First-principles data

compound & symmetry & theory & volume [Å³ per atom] & measured \\
\hline
Zr3Co2Ga3 & Cmcm & DFT-r2SCAN & 17 & - \\
K5NaCe2(SO4)6 & C2/m & r2SCAN+U & 14 & volume 14.30 Å³/atom (173 K, diffraction) \\
tetragonal In$_{10}$GaSn$_4$ & I4/m & DFT-r2SCAN & 30 & - \\
FeTeS & Pmn21 & DFT-r2SCAN & 17 & - \\
orthorhombic Sc$_6$MnPd$_5$ & Immm & DFT-r2SCAN & 18 & - \\
C12H9Cl4N2O2 & P-1 & r2SCAN+rVV10 & 11 & - \\
tetragonal TiPtCuAu & I$\bar{4}$m2 & DFT-r2SCAN & 15 & - \\
rhombohedral AuSn$_2$As & R$\bar{3}$m & DFT-r2SCAN & 23 & - \\
cubic Nb$_3$Pt$_2$N & P4$_1$32 & DFT-r2SCAN & 14 & - \\
monoclinic Sc$_4$Ti$_2$Ge$_3$N$_3$ & C2/c & DFT-r2SCAN & 14 & - \\
rhombohedral K$_3$Ag$_3$HgBr$_8$ & R$\bar{3}$m & r2SCAN+rVV10 & 30 & - \\
tetragonal Y$_5$Ni$_2$As & I4/mcm & DFT-r2SCAN & 23 & - \\